DFT results

SevenNet-l3i5 (machine-learned potential) predicts that intermetallic NiRhAl2 (P3m1) has a polycrystalline shear modulus in the Voigt-Reuss-Hill approximation of 32.59 GPa, a VRH-averaged elastic modulus E of 89.51 GPa, an elastic constant C11 of 147.6 GPa, an elastic constant C12 of 89.19 GPa, an elastic constant C13 of 96.48 GPa and an elastic constant C33 of 224.5 GPa.

PBEsol gives SrAl2SiSn (P3m1) an E_f of -0.26 eV atom⁻¹.

r2SCAN+SOC gives intermetallic Ta2PtAl3 (R-3m) (with the lattice vectors of Ta2CoAl3) a DOS within ~0.2 eV of E_F of 0.399 states/eV per atom.

WC gives Rb3K2AgBiSb (R3m) (remark: doubtful: it includes the strain energy of another functional's geometry) an enthalpy of mixing ΔH_mix from the R-3m end members Rb3K2AgSb2 and Rb3K2AgBi2 of 0.691 meV per atom.

optB86b-vdW gives gold tin bismuth antimonide (Au3Sn6BiSb2) (C2/m) (uniaxial ε_[001] = +1.5%, ε_⊥ = 0) a calculated bandgap energy of 0.00 eV.

PBEsol+DMFT predicts that Ti10CdIn (C2/m) has a maximum PM-phase persistent d-shell moment of 0.596 μ_B, a largest instantaneous d-shell magnetic moment of 1.771 μ_B and a mass enhancement m*/m of 1.362.

GW (G0W0 from r2SCAN) predicts that frankdicksonite (barium difluoride) has a calculated bandgap energy of 9.83 eV. In experiments on it, the band gap is 10.6 eV (probably a direct gap, at 298 K, by two-photon absorption).

LDA predicts that α-TiPt (-1% isotropic strain within the (001) plane) has a DOS within ~0.2 eV of E_F of 0.996 states/eV per atom and a Fermi velocity averaged over the Fermi surface of 3.414 10⁵ m/s.

r2SCAN+rVV10 gives 1T-HfSe2 (P-3m1) (-0.75% biaxial strain in the (0001) plane) an atomic volume of 24.9 A^3/atom.

r2SCAN gives WC-type tantalum monocarbide (P-6m2) an E_f of -0.30 eV atom⁻¹. Experimentally, TaC (Fm-3m) has a formation enthalpy of -144.7 kJ/mol (298 K).

GW (G0W0 from PBE) predicts that AlBAs2 (P-4m2) has a calculated bandgap energy of 1.23 eV.

PBEsol gives SrPt2Cd3 (P6/mmm) a B_0 of 90 GPa.

PBEsol gives Sr2CdO3 (I4/mmm) (at 4 GPa) an atomic volume of 15.0 A^3/atom.

OFR2 predicts that TaSi3C4 (R3m) has a calculated bandgap energy of 0.00 eV.

r2SCAN gives Ba2CrVSO5 (I4mm) (remark: not the ground state) an atomic volume of 14.0 A^3/atom.

r2SCAN gives LaRu2GeP (I4mm) a lattice parameter along the a axis of 4.178 Å, a unit-cell parameter c of 10.27 Å, a ρ_calc of 8.236 g/cm³, an average nearest-neighbor distance of 2.531 Å, a min. Ge–1NN distance of 2.451 Å and a maximum first-shell bond length around germanium of 2.831 Å.

LDA gives mercury zinc telluride (HgZnTe2) (I-42d) (at 1.5 gigapascals) an atomic volume of 29.3 A^3/atom.

LDA predicts that YZnPO (R-3m) ([1-100]–[11-20] shear strain: +2.25%) has a ΔE vs. the undeformed cell of 1.564 meV per atom and a shear stress of 1.448 GPa.

evGW@r2SCAN predicts that KBiSTe (R3m) has a calculated bandgap energy of 2.36 eV.

PBEsol predicts that In2Al2P3As (Pmm2) has an E_f of -0.35 eV atom⁻¹.

HSE06 gives potassium lutetium oxide (KLuO2) (P63/mmc) ([1-100]–[11-20] shear strain: +2.25%) a calculated smallest valence-to-conduction band gap at the same k-point of 5.298 eV, a ΔE vs. the undeformed cell of 1.922 meV per atom and a shear stress of 1.780 GPa.

PET-OMat-S (machine-learned potential) gives Hf3VC2Si2 (P3m1) a lowest zone-centre optic mode frequency (negative when imaginary) of 70.21 1/cm.

SOGGA predicts that barium indium oxide (BaInO3) (Pm-3m) has an atomic volume of 14.8 A^3/atom.

PBEsol gives CeAu2Mg (Fm-3m) a calculated bandgap energy of 0.00 eV.